Calculated properties

compound & space group & system & functional & remark & result & experiment \\
\hline
TiWRh2 & P4/mmm & - & PET-OMat-S (machine-learned potential) & - & lowest zone-center optical phonon frequency (negative if imaginary) 104.2 cm^-1 & - \\
PtCuAsS2 & Cmc21 & -2.4% uniaxial strain along [010] & r2SCAN & - & volume per atom 17.3 Å³ per atom & unstrained PtCuAsS2 (Cmc21): volume 17.45 Å³/atom (diffraction) \\
LuNbO4 & P-4m2 & - & SCAN & doubtful & conduction-band effective mass 0.68 mₑ & - \\
YPtSn & F-43m & - & PBEsol & without LO-TO splitting & highest Γ-point phonon frequency 175 cm^-1 & - \\
RuNiSi4 & P4/mmm & - & LDA & - & formation energy -0.43 eV per atom & - \\
Zr3VC4 & Pm-3m & ε_biax = -1% in the (110) plane & PET-OMat-S (machine-learned potential) & - & E_strained − E_unstrained 3.815 meV/atom; average in-plane stress (tensile positive) -5.100 GPa & - \\
SnGe3Se2S2 & Pm & +3% biaxial strain in the (001) plane & rev-vdW-DF2 & - & volume per atom 24.2 Å³ per atom & - \\
Li2MnGaO4 & C2 & - & r2SCAN & - & magnetic moment per atom 0.17 μB/atom & - \\
Sr2HfTiO6 & Pmm2 & - & rev-vdW-DF2 & - & conduction-band effective mass 1.95 mₑ & - \\
La8Te & P-62m & +4.5% biaxial strain in the (11-20) plane & r2SCAN+D4 & - & density of states within about 0.2 eV of the Fermi energy 1.356 states/eV per atom & - \\
TiNbSi4 & F222 & ε = +1.6% along [100], all other strain components zero & r2SCAN & - & density of states within about 0.2 eV of the Fermi energy 0.236 states/eV per atom & - \\
InAlP2 & P-4m2 & -1% biaxial strain in the (001) plane & PBEsol & without LO-TO splitting & highest Γ-point phonon frequency 418 cm^-1 & - \\
ordered Sn0.5Ge0.5O & R-3m & - & PBEsol & - & volume per atom 14.3 Å³ per atom & - \\
ordered Sn0.5Ge0.5Se2 & - & isolated sheet, under an in-plane biaxial strain of +2.4% & PBEsol & - & lowest zone-center optical phonon frequency (negative if imaginary) 64.27 cm^-1 & - \\
LaGaO3 & Pm-3m & - & optB88-vdW & - & calculated band gap Eg 3.25 eV & LaGaO3 (Pnma): band gap 4.4 eV \\
Hg3S2Se & P3m1 & - & PBE & - & density ρ 7.295 g/cm³; mean nearest-neighbour distance 2.614 Å; lattice parameter a 4.304 Å; c-axis length 10.57 Å; mean distance between the mercury site and the 4 closest atoms 2.639 Å & - \\
PtNiGe2 & Pmn2_1 & -3% [010] uniaxial strain & PET-OMat-S (machine-learned potential) & - & volume per atom 15.6 Å³ per atom & - \\
AgSrAs & P4_2/mmc & - & r2SCAN & - & reciprocal of the direction-averaged inverse hole effective mass 0.594 mₑ & - \\
B2NP & P3m1 & - & MACE-MPA-0 (machine-learned potential) & - & volume per atom 9.1 Å³ per atom & - \\
Al3P2As & P-3m1 & +2% biaxial strain in the (0001) plane & MACE-MPA-0 (machine-learned potential) & - & E_strained − E_unstrained 6.497 meV/atom; average in-plane stress (tensile positive) 3.044 GPa & - \\
In2SnO5 & Pnma & - & HSE06@PBE & - & calculated band gap Eg 2.45 eV & - \\
ordered Sn0.75Si0.25O2 & P3m1 & - & PBE & - & conduction-band effective mass 0.35 mₑ & - \\
Fe3RuPtNi & P3m1 & - & LDA & not the ground state & formation energy 0.10 eV per atom & - \\
ordered Ge0.3Si0.7 & R3m & - & RPBE & - & conduction-band effective mass 0.28 mₑ & - \\
K2ZrMoO6 & P4/mmm & P = 4 GPa & PBEsol & - & density of states within about 0.2 eV of the Fermi energy 0.113 states/eV per atom & - \\
Ti5NiBSi2 & Amm2 & ε_biax = -1% in the (001) plane & PBEsol & - & lattice parameter a 3.292 Å; lattice parameter b 11.15 Å; c-axis length 6.529 Å; density ρ 5.057 g/cm³; mean nearest-neighbour distance 2.365 Å; minimum first-shell distance around B 2.102 Å & - \\
NaLi2CuMoSe4 & P-42m & - & PET-OMat-S (machine-learned potential) & not the ground state & lowest zone-center optical phonon frequency (negative if imaginary) 64.86 cm^-1 & - \\
tetragonal BaTiO3 & - & - & PET-OMat-S (machine-learned potential) & - & relative energy vs. the Amm2 polymorph 3.13 meV/atom & - \\
SrTiO3 & R3m & ε_biax = +2.25% in the (11-20) plane & PBE & - & c-axis length 7.014 Å; density ρ 4.776 g/cm³ & unstrained SrTiO3 (perovskite, cubic, Pm-3m): density 5.116 g/cm³ (298 K, X-ray) \\
ZrNCl & - & isolated sheet, uniaxially strained in-plane by +0.75%, normal to a shortest lattice vector & PBE0@PBE & - & calculated band gap Eg 3.82 eV & - \\
ordered BiSbSe1.5S0.5Te & Pm & - & HSE06@PBE & - & calculated band gap Eg 0.92 eV & - \\
chalcopyrite CuBS2 & - & ε_biax = +1.2% in the (001) plane & GLLB-SC & - & conduction-band effective mass 0.42 mₑ & - \\